With DFT-PBEsol, we obtain for Cd<sub>2</sub>SiO<sub>4</sub> (C2/m, monoclinic) (remark: doubtful) a static dielectric constant of 23.4.

Calculations on In<sub>2</sub>TaNbO<sub>8</sub> (P2, monoclinic) (-0.75% biaxial strain in the (010) plane) with DFT-PBEsol yield a static dielectric constant of 19.1.

Calculations on SrThCl<sub>6</sub> (R-3, rhombohedral) (+2.25% shear strain between [11-20] and [0001]) with DFT-PBEsol yield a static dielectric constant of 7.5.

Calculations on Rb<sub>2</sub>Mg<sub>2</sub>H<sub>4</sub>ClF (I4/mmm, tetragonal) with DFT-PBEsol yield a static dielectric constant of 12.1.

With DFT-PBEsol, we obtain for Rb<sub>2</sub>AuI (R-3m, rhombohedral) a static dielectric constant of 5.9.

With DFT-PBEsol, we obtain for chalcopyrite AgAlS2 (I-42d) (+2% uniaxial strain along [001], other dimensions held) a static dielectric constant of 8.4.

Calculations on Mg2TiO4 (P-3m1) (+3% shear strain between [1-100] and [0001]) with DFT-r2SCAN yield a static dielectric constant of 9.6. When unstrained Mg2TiO4 (alloy, Fd-3m) is measured, the static permittivity is 14 (microwave dielectric measurement).

With r²SCAN+D4, we obtain for Li<sub>2</sub>RbPSe<sub>3</sub>S (Cm, monoclinic) a static dielectric constant of 7.3.

With DFT-PBEsol, we obtain for SrO (P6<sub>3</sub>/mmc, hexagonal) a static dielectric constant of 14.9. Measurements on SrO (Fm-3m) find a static permittivity of 13.3 (273 K, at 2 MHz).

Calculations on KAg<sub>3</sub>TiSe<sub>4</sub> (P-43m, cubic) with DFT-r2SCAN yield a static dielectric constant of 6.4.

With DFT-r2SCAN, we obtain for Na<sub>3</sub>MoO<sub>3</sub>F<sub>3</sub> (R3, rhombohedral) (-4.5% biaxial strain in the (0001) plane, other dimensions held) a static dielectric constant of 5.3.

Calculations on Ba<sub>2</sub>AuAs (R3m, rhombohedral) with DFT-PBEsol (remark: doubtful) yield a static dielectric constant of 18.0.